Computed values

Within HSE06, MAX-phase Ta2GaC is found to have an average DOS within approximately ±0.2 eV of the Fermi level of 0.292 states/eV per atom.
Sc2Ru6B (Fm-3m) was studied in r2SCAN, where its enthalpy of formation equals -0.27 eV/atom.
Within r2SCAN, ordered Ta0.3Nb0.7 (C2/m) (-0.5% biaxial strain in the (010) plane) is found to have a V/N of 17.9 Å^3/atom.
Within r2SCAN, Mg2ZnAs2 (Ibam) (remark: doubtful: the gap is so narrow that the bands may be inverted) is found to have a m_e* of 0.17 m₀.
Within r2SCAN, chalcopyrite AgAlSe2 (I-42d) (-1% biaxial strain in the (001) plane) is found to have a V/N of 24.4 Å^3/atom. Experiment gives unstrained AgAlSe2 (I-42d) a volume of 23.83 Å³/atom (diffraction).
NaBiS2 (R-3m) (started as P-3m1) was studied in PBEsol, where its relative total energy (R-3m phase taken as zero) equals 0.30 meV atom⁻¹.
EuZnIn (Imm2) (+1.6% biaxial strain in the (001) plane) was studied in r2SCAN, where its magnetic moment per atom equals 2.39 μB/atom. Experimentally, unstrained EuZnIn (alloy, Imma) has a saturation moment per atom of 2.333 μB (in a saturating field, 5 K, magnetisation).
Within MACE-MPA-0 (machine-learned potential), K2MnCl4Br2 (I4/mmm) (+2.4% uniaxial strain along [001]) is found to have a V/N of 29.4 Å^3/atom.
Within HSE06, WSBr2I2 (P1) is found to have a m_e* of 1.54 m₀.
Within HSE12s, KHgBr3 (Pm-3m) is found to have a computed band gap of 0.00 eV.
UPSe (P4/nmm) (+1.6% uniaxial strain along [001]) was studied in rMS-RPBEl, where its average DOS within approximately ±0.2 eV of the Fermi level equals 1.800 states/eV per atom, its spin polarization ratio near the Fermi energy equals 84.12 % and its max. atomic spin moment m_s equals 2.111 μ_B. Measurements on unstrained UPSe (ZrSiS type, P4/nmm) find an ordered moment of 1.4 μB (for U).
Within PBEsol, ZnPbH6 (R-3m) (on the lattice of NiPbH6) is found to have an average DOS within approximately ±0.2 eV of the Fermi level of 0.173 states/eV per atom.
Pd7Sn3 (C2/m) (+3% biaxial strain in the (001) plane) was studied in PBEsol, where its average DOS within approximately ±0.2 eV of the Fermi level equals 0.443 states/eV per atom, its E_strained − E_unstrained equals 17.18 meV atom⁻¹ and its average in-plane stress (tensile positive) equals 4.685 GPa.
Within LDA, SiSe2 (P-3m1) (-1% uniaxial strain along [11-20]) is found to have a computed lowest direct bandgap of 1.061 eV.
Ti4CuAl5 (P4/mmm) was studied in LDA (remark: doubtful: it includes the strain energy of another functional's geometry), where its enthalpy of formation equals -0.39 eV/atom.
Within MACE-MPA-0 (machine-learned potential), Y3CuS6 (P-1) is found to have an enthalpy of formation of -1.49 eV/atom.
Within PBEsol+DMFT, ZrHf4Co (P4/mmm) (-2.4% uniaxial strain along [001]) is found to have a largest persistent d-electron local moment in the paramagnet of 0.382 μ_B, a largest instantaneous d-shell moment m_inst of 1.466 μ_B and a m*/m_band of 1.149.
Within PBEsol, YCo3Ni2 (P6/mmm) (spins 120° order) is found to have a magnetic moment per atom of 0.00 μB/atom.
Within r2SCAN+SOC, W (Cccm) is found to have an average DOS within approximately ±0.2 eV of the Fermi level of 0.778 states/eV per atom.
Within DD-r2SCANH, C2H8N2 (P2_1/c) (at 2 GPa) is found to have a computed band gap of 8.01 eV.
Within OFR2, Co4NiVS8 (R3m) is found to have an average DOS within approximately ±0.4 eV of the Fermi level of 0.360 states/eV per atom, a spin polarization ratio near the Fermi energy of -8.94 % and a max. atomic spin moment m_s of 1.898 μ_B.
Within PET-OMat-S (machine-learned potential), beta-Sn (I4_1/amd) (-1.2% uniaxial strain along [001]) is found to have a V/N of 28.2 Å^3/atom. In the lab, unstrained Sn (I41/amd) shows a volume of 27.06 Å³/atom (298 K, diffraction).
Within r2SCAN, Na2VS2F (C2/m) (at 16 GPa) is found to have a magnetic moment per atom of 0.00 μB/atom.
Within r2SCAN, NaSrSb (P6_3/mmc) is found to have a m_e* of 0.13 m₀.
Within PBEsol, Sr2LuFeO6 (Fm-3m) (-1% biaxial strain in the (001) plane) (remark: not the ground state) is found to have a computed band gap of 0.20 eV.
Within HSE06, Sn2Pb6Se6TeS (Imm2) is found to have a computed lowest direct bandgap of 0.281 eV.
Al3LuSc2O9 (P3m1) was studied in HSE06, where its ρ_calc equals 4.581 g/cm^3, its mean nearest-neighbour distance equals 1.905 Å, its length of lattice vector a equals 3.171 Å, its c equals 20.39 Å and its mean bond length between the Al site and its 7 nearest neighbours equals 2.343 Å.
Within PBEsol, TaAgGa2 (P4/mmm) is found to have a bulk modulus of 151 GPa.
AgAlS2 (Amm2) was studied in r2SCAN, where its V/N equals 21.1 Å^3/atom. Measurements on AgAlS2 (P3m1) find a volume of 18.14 Å³/atom (diffraction).
Ge3SiC4 (P-6m2) (-1% uniaxial strain along [11-20]) was studied in GW (G₀W₀@r2SCAN), where its computed lowest direct bandgap equals 2.197 eV.
Within r2SCAN, Ta3NbFe4Co4Ga4 (P-43m) (-3% biaxial strain in the (111) plane) is found to have a magnetic moment per atom of 0.25 μB/atom.
Within GFN1-xTB (tight binding), ordered In0.5Ga0.25Al0.25N (Imm2) is found to have a V/N of 15.1 Å^3/atom.